## ZrTa3 (Fm-3m, #225)
HSE06 hybrid DFT results
formation energy: 0.14 eV per atom

## CaMgAu2Si2 (P-3m1, #164)
PET-OMat-S (machine-learned potential) results
bulk modulus K: 72 GPa

## C15 ZrCo2 (Fd-3m), +1.5% biaxial strain in the (001) plane, other dimensions held
HSE12 results
theoretical VBM–CBM gap: 0.00 eV

## ZrP2O6H2 (P-3m1), +1.6% biaxial strain in the (0001) plane
r²SCAN+D3(BJ) results
cell volume per atom: 12.4 Å3/atom
expt.: unstrained ZrP2O6H2 (P-3m1): volume = 12.89 Å³/atom (diffraction)

## wurtzite beryllium monoxide, -1.2% [1-100] uniaxial strain
GGA-PBEsol results
m_e*: 0.59 m₀

## Pt2Pb3Se3Te2 (R-3m, #166)
PET-OMat-S (machine-learned potential) results
cell volume per atom: 26.1 Å3/atom

## AsN2F5 (Immm, #71)
rev-vdW-DF2 results
remark: doubtful: two programs disagree under rev-vdW-DF2
cell volume per atom: 15.7 Å3/atom

## TaCoSi (F-43m, #216)
mBEEF results
m_e*: 0.42 m₀

## chalcopyrite CuAlSe2 (I-42d), -1% uniaxial strain along [001]
GGA-PBEsol results
cell volume per atom: 21.3 Å3/atom
expt.: unstrained CuAlSe2 (I-42d): volume = 21.54 Å³/atom (diffraction)

## CF3I (Cmce, #64), at a pressure of 1 GPa
rVV10 results
cell volume per atom: 18.2 Å3/atom

## V5Ag7 (C2/m, #12)
GGA-PBEsol results
volumetric mass density: 9.053 g/cm³
mean NN distance: 2.614 Å
lattice parameter a: 9.715 Å
unit-cell edge length b: 2.856 Å
unit cell dimension c: 13.77 Å
conventional unit cell angle β: 104.1 deg

## Fr2PtH4 (I4/mmm, #139)
GGA-PBEsol results
lowest Γ-point phonon frequency excluding acoustic modes (imaginary reported as negative): 24.78 cm^-1
direction-averaged optical dielectric constant: 3.203
mean long-wavelength refractive index: 1.790
birefringence (n_e − n_o): -0.018

## CuAuIn (Imma, #74)
r2SCAN meta-GGA results
cell volume per atom: 19.2 Å3/atom

## NbMn2Ga (Fm-3m, #225)
r²SCAN+SOC results
DOS near E_F (about ±0.2 eV): 0.574 states/eV per atom
maximum site-projected spin moment: 3.425 μB
maximum on-site orbital magnetic moment (absolute value): 0.014 μB

## ZnInGaSe3Te (P1, #1), +2.4% [100] uniaxial strain
PET-OMAD-S (machine-learned potential) results
E_strain: 1.532 meV atom⁻¹
uniaxial normal stress (compression negative): 0.783 GPa

## C18H24N2O4 (P-1)
rVV10 results
cell volume per atom: 8.5 Å3/atom
expt.: volume = 9.02 Å³/atom (93 K, diffraction)